First-principles data

Crystal & Symmetry & Case & Method & Remark & Result & experiment \\
\hline
Ti5MoCo4 & P4/mmm & -1.5% biaxial strain in the (110) plane & EAM (force field) & without LO-TO splitting & top optical phonon 294 cm⁻¹ & - \\
CuSiP$_2$ & #122 & constrained to the CuGeP$_2$ lattice & MN15-L & - & calculated band gap 0.00 eV & - \\
ScMg$_6$Y & #123 & - & PET-MAD-S 1.6 (machine-learned potential) & - & elastic constant C44 38.34 GPa; Poisson's ratio (Hill average) 0.329; longitudinal speed of sound in a polycrystal 5.095 km/s; transverse speed of sound in a polycrystal 2.572 km/s; elastic Debye temperature 296.1 K & - \\
SrMgZnGa2 & I-4m2 & - & HSE06 hybrid DFT & - & calculated band gap 0.00 eV & - \\
β-elemental tin & - & biaxial ε$_∥$ = -2%, (110) plane & PET-OMAD-S (machine-learned potential) & without LO-TO splitting & top optical phonon 133 cm⁻¹ & unstrained Sn (beta-Sn, body-centred tetragonal, I41/amd): highest zone-centre phonon = 125.1 cm⁻¹ (300 K, Raman scattering) \\
TaW$_5$ & #65 & - & r2SCAN+D3(BJ) & - & volume 16.0 Å³ per atom & - \\
BaZnGe & P-6m2 & - & GGA-PBEsol & - & resistivity times mean free path, ρλ (mean over directions) 71.66 10⁻¹⁶ Ω m²; resistivity times mean free path, ρλ (in the basal plane) 69.02 10⁻¹⁶ Ω m²; resistivity times mean free path, ρλ (along c) 77.61 10⁻¹⁶ Ω m²; Poisson's ratio (Hill average) 0.225; longitudinal speed of sound in a polycrystal 3.894 km/s; transverse speed of sound in a polycrystal 2.319 km/s & - \\
cubic strontium dichloride & - & uniaxially strained by -2.4% along [110] & rVV10 & - & lowest optical phonon at the zone centre (negative if imaginary) 137.4 cm⁻¹ & - \\
gamma-CsPbI3 & Pnma & -2.4% uniaxial strain along [100], other dimensions held & CHGNet 0.3.0+D3(BJ) (machine-learned potential) & without LO-TO splitting & top optical phonon 94 cm⁻¹ & - \\
Mg$_6$Cu$_2$AuBi$_3$ & #71 & - & DFT-LDA & doubtful: it includes the strain energy of another functional's geometry & energy of formation -0.09 eV per atom & - \\
In4AlBi4Sb & P1 & - & r2SCAN+D3(BJ)-ATM & doubtful: it includes the strain energy of another functional's geometry & energy of formation -0.07 eV per atom & - \\
Y$_3$Fe$_2$Zn & #123 & - & GGA-PBEsol & - & density of states within about 0.2 eV of the Fermi level 1.476 states/eV per atom; spin polarisation near the Fermi level -59.60 %; largest spin moment on one atom 1.780 μB & - \\